DFT results

rVV10 gives Au2AgInSb [P3m1] an E_form of -0.03 eV/atom.

In experiments on unstrained LuIr (Pm-3m), the volume is 18.50 Å³/atom (diffraction). r²SCAN predicts that LuIr [P63/mmc] (+1.2% uniaxial strain along [0001]) has an average volume per atom of 21.5 Å^3/atom.

DD-r2SCANH+SOC predicts that Tl2O2ClBr [Pmm2] has a calculated energy band gap of 2.25 eV.

RS-DDH predicts that SrLi₂GeS₂Se₂ [C2, No. 5] (ε_biax = +2% in the (001) plane, all other strains zero) has a calculated min. direct gap of 3.064 eV.

LDA predicts that Ga₂AsBi [R3m, No. 160] has a density of electronic states g(E) within roughly 0.2 eV on either side of the Fermi level of 0.092 states/eV per atom.

PBEsol gives ScZrV₂Bi₂ [I4mm, No. 107] a calculated energy band gap of 0.00 eV.

PBEsol predicts that LaLuCo2Si2 [Imma] (+1.2% uniaxial strain along [100]) has an average volume per atom of 17.6 Å^3/atom.

r2SCAN+rVV10 gives ordered In₀.₇₅Ga₀.₂₅Te₀.₅Se₀.₅ [R3m, No. 160] an E_form of -0.49 eV/atom.

revTPSS gives IrCuAl4 [R-3m] an average volume per atom of 16.2 Å^3/atom.

LDA gives AlInSbBi [Pmm2, No. 25] an E_form of -0.01 eV/atom.

BLYP gives AgCu [P63/mmc] an E_form of 0.20 eV/atom.

As measured, unstrained HfSiO4 (I41/amd) has a highest zone-centre phonon of 1022 cm⁻¹ (powder, Raman spectroscopy). SevenNet-l3i5 (machine-learned potential) gives hafnon (hafnium silicate) ((110) in-plane biaxial strain of +2%) (remark: without LO-TO splitting) an ω_max(Γ) of 938 cm-1.

vdW-DF3-opt1 gives Ca₂Sn₃PbTe₆ [C2, No. 5] (remark: doubtful: it includes the strain energy of another functional's geometry) an E_form of -0.79 eV/atom.

PBEsol gives Ni3GaSi2 [P6/mmm] a minimum optical phonon frequency ω_min at the Γ point (imaginary modes negative) of 105.3 cm-1, a ρ_ph(300 K) in the ab plane of 23.02 μΩ cm, a phonon-limited resistivity along the c axis at room temperature of 6.050 μΩ cm, an electron-phonon coupling strength λ of 0.264 and a mean free path of electrons at room temperature of 11.45 nm.

r²SCAN predicts that ordered ZrIn₀.₅Al₀.₅ [P4/mmm, No. 123] has an average volume per atom of 20.6 Å^3/atom.

HSE06 gives barium zincate [P3₁21, No. 152] a minimum optical phonon frequency ω_min at the Γ point (imaginary modes negative) of 70.83 cm-1.

SevenNet-0+D3(BJ) (machine-learned potential) gives dehydroxylated pyrophyllite (Al₂Si₄O₁₁) [P1̄, No. 2] ((001) in-plane biaxial strain of +0.75%) (remark: without LO-TO splitting) an ω_max(Γ) of 1086 cm-1.

r2SCAN+D4 gives CdSiPBi [I2₁2₁2₁, No. 24] (under uniaxial strain of +2.4% in the [010] direction, other dimensions fixed) an energy difference ΔE with respect to the unstrained lattice of 3.944 meV per atom and a σ_uniaxial (tensile > 0) of 1.966 GPa.

LDA gives Ga₃BN₄ [P4̄3m, No. 215] an average volume per atom of 9.8 Å^3/atom.

HSE06 gives CaCuIn₂ [Cmcm, No. 63] (under an applied pressure of 2 GPa) a calculated energy band gap of 0.00 eV.

HISS predicts that Ag2InGaTeSe3 [P1] has a directional harmonic mean hole mass ⟨1/m_h*⟩⁻¹ of 0.311 m_e, a polycrystalline shear modulus in the Voigt-Reuss-Hill approximation of 18.03 GPa, an aggregate Young's modulus Y (VRH) of 48.44 GPa, a highest zone-center phonon frequency of the computed cell of 243.3 cm-1, an Ag₂In₂TeSe₃–Ag₂Ga₂TeSe₃ mixing energy (C2 endmembers as reference) of 0.817 meV per atom and a Poisson's ratio (Voigt–Reuss–Hill average) of 0.344.

PBEsol predicts that dihafnium sulfide [P6₃/mmc, No. 194] (under uniaxial strain of +2.4% in the [112̄0] direction, other dimensions fixed) has a minimum optical phonon frequency ω_min at the Γ point (imaginary modes negative) of 73.91 cm-1.

PET-OMat-S (machine-learned potential) predicts that NbPt₂Ge₃ [Pm, No. 6] (remark: without LO-TO splitting) has an ω_max(Γ) of 278 cm-1.

HSE06 predicts that AuInSn [Pmn2₁, No. 31] has an E_form of -0.12 eV/atom.

PBEsol predicts that Ta₂WTi [Fm3̄m, No. 225] has an E_form of -0.02 eV/atom.

PBEsol gives Zn₄InGaO₇ [P6₃/mmc, No. 194] ((0001) in-plane biaxial strain of -1.2%) a minimum optical phonon frequency ω_min at the Γ point (imaginary modes negative) of 24.42 cm-1.

Measurements on SnS2 (P-3m1) find a thermal conductivity of 3.45 W/(m K) (nanostructure, 16 nm, in the basal plane, 295 K, microfabricated thermoelectric measurement platform). r2SCAN+D3(BJ) predicts that 2H-tin disulfide (remark: doubtful: two programs disagree under rVV10) has a lattice thermal conductivity parallel to c (300 K) of 2.240 W/(m K).

PBEsol+DMFT predicts that VWCr2 [Fm-3m] has a maximum long-time d-shell magnetic moment in the paramagnetic phase of 0.089 μB, a max. d-shell μ_inst of 1.893 μB and a m*/m_band of 1.192.

r²SCAN predicts that TaNb₅S₆ [P3̄1m, No. 162] ((0001) in-plane biaxial strain of +1%) has a minimum optical phonon frequency ω_min at the Γ point (imaginary modes negative) of 80.69 cm-1.

HSE06 predicts that ZnTlAlSeTe₃ [P1, No. 1] has a lattice constant a of 5.962 angstrom, a cell length b of 5.959 angstrom, a length of lattice vector c of 7.428 angstrom, a density ρ of 5.741 g/cm^3 and a mean NN distance of 2.566 angstrom.

PBEsol+DMFT gives gamma-TiCu [P4/nmm] (-3% biaxial strain in the (110) plane) a maximum long-time d-shell magnetic moment in the paramagnetic phase of 0.100 μB, a max. d-shell μ_inst of 1.666 μB and a m*/m_band of 1.136.

r²SCAN predicts that CaIrGa₃ [I4mm, No. 107] has a density ρ of 7.618 g/cm^3, a mean NN distance of 2.593 angstrom, a lattice constant a of 4.256 angstrom, a length of lattice vector c of 10.62 angstrom and a first-shell ⟨d⟩ at the Ga site of 2.463 angstrom.